DFT results

formula; space group; observed; functional; volume per atom [Å^3/atom]
Pd₂TaV; P4mm; -; r2SCAN; 15.4
manganese tetraboride (MnB₄); Pnnm; MnB4 (C2/m): volume 7.33 Å³/atom (diffraction); PBEsol; 7.1
NbP2; P-1; -; r2SCAN; 16.0
Ag₄Ge₂S₄SeTe; Cm; -; PBEsol; 23.5